First-principles data

When Ba2SnTiO6 (Fm-3m) is calculated with DFT-PBE, the calculated largest energy gap near the Fermi level is 2.711 eV and the calculated E_gap (HOMO-LUMO) is 2.711 eV.
We ran DFT-r2SCAN on HfTi2TaNb2N6 (Pmm2) and found that its cell volume per atom is 10.5 Å^3/atom.
We ran LAK on ZrNbO4 (P-4m2) (remark: doubtful) and found that its DOS near EF (about ±0.4 eV) is 0.505 states/eV per atom.
We ran DFT-PBE on W2Mo5 (C2/m) and found that its cell volume per atom is 15.9 Å^3/atom.
When B32 LiCd(111) surface (3.8 Å film) is calculated with BLYP (remark: doubtful: it includes the strain energy of another functional's geometry), the surface energy γ is 0.50 J/m2.
When v_O^{×} (2-fold site) in Li2CrO4 (Cmcm) (28-atom cell) is calculated with r2SCAN+rVV10, the total magnetization of the cell is 2 μ_B and the maximum local spin moment is 1.119 μ_B.
When As_B^{×} in a sheet of BAs (32-atom cell, B-rich) is calculated with DFT-PBEsol, the formation enthalpy is -0.64 eV.
We ran DFT-HSE06 on the (110) surface of rock-salt CaSe (Fm-3m) (8.4 Å film) and found that its calculated lowest direct bandgap is 2.887 eV. As measured, bulk CaSe (Fm-3m) has a smallest direct gap of 4.9 eV.
We ran DFT-PBEsol on α-Ti (P63/mmc) and found that its DOS near EF (about ±0.4 eV) is 1.207 states/eV per atom.
We ran DFT-r2SCAN on ScIn3AlN5 (R3m) and found that its a-axis length is 3.428 Å and its c-axis lattice parameter is 42.25 Å.
We ran DFT-PBEsol on CaGa2P2(11-20) surface (P63/mmc) (7.7 Å film) (remark: doubtful: it includes the strain energy of another functional's geometry) and found that its surface energy γ is 0.93 J/m2.
We ran DFT-PBE on ScInO3 (R3c) and found that its incompressibility is 162 GPa.
We ran HSE06@PBE on a nanosheet of Sb2SSeI2 (Pmc21) (2 layers) and found that its E_vac − E_CBM is 4.37 eV.
When LaCuOSe(100) surface (P4/nmm) (8.0 Å film) is calculated with DFT-r2SCAN, the surface energy γ is 0.80 J/m2.
When Mo3CrN4(10-10) surface (P-3m1) (12.2 Å film) is calculated with RPBE (remark: doubtful), the DOS near EF (about ±0.2 eV) is 0.586 states/eV per atom.
We ran PET-OMat-S (machine-learned potential) on TiVO4 (I-4m2) (remark: without LO-TO splitting) and found that its highest optical phonon frequency at Γ is 597 cm^-1.
We ran DFT-PBE on SnSiC2(11-20) surface (P63mc) (8.4 Å film) (remark: doubtful: the gap is so narrow that the bands may be crossed or inverted) and found that its calculated lowest direct bandgap is 0.202 eV.
We ran PET-OMAD-S (machine-learned potential) on diamond-cubic Ge and found that its shear modulus (VRH average) is 39.54 GPa, its VRH Young's modulus is 98.18 GPa, its c11 is 101.8 GPa, its c12 is 44.03 GPa, its c44 is 48.82 GPa and its VRH Poisson's ratio is 0.241. Measurements on it find a shear modulus of 56.46 GPa, a Young's modulus of 128 GPa, a C11 of 129 GPa (single crystal, 300 K), a C12 of 48.3 GPa (single crystal, 298 K, adiabatic), a C44 of 66.66 GPa (single crystal, 298 K) and a Poisson's ratio of 0.28.
When Sc2TaNbO8 (C222) is calculated with DFT-PBEsol, the formation energy is -3.22 eV per atom.
When In2O3 (Pbcn) is calculated with SCAN, the formation energy is -1.83 eV per atom. In experiments on In2O3 (bixbyite, Ia-3), the formation enthalpy is -926 kJ/mol.
When Ru5Rh2(100) surface (C2/m) (4.4 Å film) is calculated with DFT-r2SCAN, the average nearest-neighbour interatomic distance is 2.501 Å, the extent of the slab's atomic coordinates along the surface normal is 3.442 Å and the minimum nearest-neighbour distance is 2.458 Å.
When a nanosheet of PbSnSeS is calculated with DFT-PBEsol, the average nearest-neighbour interatomic distance is 2.657 Å, the distance between the outermost atomic planes is 2.892 Å, the a-axis length is 5.951 Å, the b lattice parameter is 5.951 Å, the average S nearest-neighbor distance is 2.595 Å and the average Se nearest-neighbor distance is 2.718 Å.
When a (001) slab of CuAl5 (about 13 Å thick ({111} on the underlying cubic axes), with Mg for the outermost Al) is calculated with DFT (LDA), the WF is 3.66 eV.
We ran DFT-r2SCAN on BaZnAsF (P4/nmm) and found that its a-axis length is 4.233 Å and its c-axis lattice parameter is 9.558 Å. In the lab, BaZnAsF (P4/nmm) shows a = 4.238, c = 9.528 Å (tetragonal ZrCuSiAs-type, 300 K, powder XRD).